At the r2SCAN+rVV10 level, CdTe (space group Pm-3n) shows a shear modulus of 7 GPa and a Young's modulus of elasticity of 19.7 GPa. In experiments on CdTe (F-43m), the shear modulus is 14.2 GPa and the Young's modulus is 36.5 GPa.
At the r2SCAN+U level, Ba2Ge2VO7Cl (space group P4bm, #100) shows a calculated minimum direct band gap of 2.15 eV.
At the r2SCANh level, BeTiN2 (space group P6_3mc, #186) shows a net magnetic moment μ of 0.0 μB/atom.
According to r2SCAN+rVV10, Tm2TeO6 (space group P321, #150) (remark: 4f moments left out) has a net magnetic moment μ of 0.0 μB/atom.
At the DFT (r2SCAN) level, double perovskite Ca2CrOsO6 shows a degree of spin polarisation of a current flowing in the best direction of 0.0 %, a largest altermagnetic band splitting of 0.00 eV, an average altermagnetic (AM) splitting of opposite-spin bands of 0.000 eV and an E(lowest non-altermagnetic order) − E(lowest altermagnetic order) of -34.9 meV per magnetic atom.
According to r2SCAN+rVV10, ThTiF8 (space group Pm, #6) has a mean atomic volume of 15 Å³/atom.
According to DFT (r2SCAN), Li5CuS3 (space group Imm2, #44) has a mean atomic volume of 15 Å³/atom.
According to DFT (PBE), DyPd2Sn (space group Fm-3m, #225) has a shear modulus of 21 GPa and a Young's modulus of elasticity of 59 GPa.
According to r2SCAN+U+rVV10, TiVBr4 (space group P2/m) has an enthalpy of formation of -1.3 eV atom⁻¹.
According to DFT (PBE), ThAuIn (space group P6_3mc, #186) has a net magnetic moment μ of 0.0 μB/atom.
At the r2SCAN+U level, Ni3UO6 (space group I4/mmm, #139) shows a max. atomic moment of 1.67 μB, a μ0M of 0.00 T and an E(lowest non-FM order) − E(FM) of -85 meV per magnetic atom.
At the hybrid DFT (HSE06) level, LiLaSe2 (space group R-3m, #166) shows a calculated VBM–CBM gap of 2.5 eV.
According to DFT (r2SCAN), Au5In (space group R32, #155) has a density of 16.84 g/cm³, a decomposition energy ΔEd (compound minus competing phases) of 0 meV/atom, an atomisation energy per atom of 3.35 eV atom⁻¹ and a density of states at the Fermi level of 0.29 per eV per atom.
At the rev-vdW-DF2 level, TlCdO2Cl (space group R-3m, #166) shows a density of 6.87 g/cm³ and a decomposition energy ΔEd (compound minus competing phases) of 63 meV/atom.
At the r2SCAN+U level, Cs2Co2O5 (space group P6_3, #173) shows a density of 3.70 g/cm³ and a decomposition energy ΔEd (compound minus competing phases) of 105 meV/atom.
According to hybrid DFT (HSE06), cesium metaphosphate (CsPO3) (space group Pnma, #62) has a calculated VBM–CBM gap of 6.6 eV.
According to DFT (PBEsol), Ta2Ni9Zn (space group P-3m1, #164) has an enthalpy of formation of -0.3 eV atom⁻¹.
At the LAK level, K2P3 (space group Fddd, #70) shows a mean atomic volume of 29 Å³/atom.
According to r2SCAN+rVV10, Cs2TiGa2As4 (space group P42/mcm) has a net magnetic moment μ of 0.0 μB/atom.
At the r2SCAN+D4 level, C2H5O3Br (space group P1, #1) (no spin) shows a density of 2.14 g/cm³.
At the r2SCAN+U level, K2V3SbO10 (space group Pna2_1, #33) shows an enthalpy of formation of -2.3 eV atom⁻¹.
At the rev-vdW-DF2 level, LiBrO4 (space group Cmcm, #63) shows a mean atomic volume of 13 Å³/atom.
According to DFT (r2SCAN), monoclinic double perovskite Sr2CaMoO6 has a net magnetic moment μ of 0.0 μB/atom.
At the r2SCAN+D4 level, Ge3Te2Se (space group P31m, #157) shows a net magnetic moment μ of 0.0 μB/atom.
At the DFT (r2SCAN) level, BaLaH5 (space group I4_1md, #109) shows a mean atomic volume of 14 Å³/atom.
According to DFT (r2SCAN), K3Eu2TaO6 (space group C2/m, #12) has a density of 6.00 g/cm³ and an atomisation energy per atom of 5.28 eV atom⁻¹.
According to hybrid DFT (HSE06), Tl2HgSnSe4 (space group I-42m, #121) has a calculated minimum direct band gap of 1.26 eV. Experimentally, it has a band gap of 1.26 eV.
At the r2SCAN+rVV10 level, MnCl3 (space group R3) shows a max. atomic moment of 4.36 μB, a μ0M of 0.00 T and an E(lowest non-FM order) − E(FM) of -1.9 meV per magnetic atom.
At the DFT (r2SCAN) level, AuSn2As2 (space group R-3m) shows a density of 7.96 g/cm³, a decomposition energy ΔEd (compound minus competing phases) of 196 meV/atom, an atomisation energy per atom of 3.03 eV atom⁻¹ and a density of states at the Fermi level of 0.31 per eV per atom.
According to optB86b-vdW, BaPbBiSb (space group Pmmm) has a net magnetic moment μ of 0.0 μB/atom.
According to DFT (r2SCAN), PdSnF8 (space group C2/c) has a calculated minimum direct band gap of 1.94 eV.
According to DFT (r2SCAN), ordered Zr1.5Ti0.5As (space group Pmn2_1, #31) has a calculated VBM–CBM gap of 0.0 eV.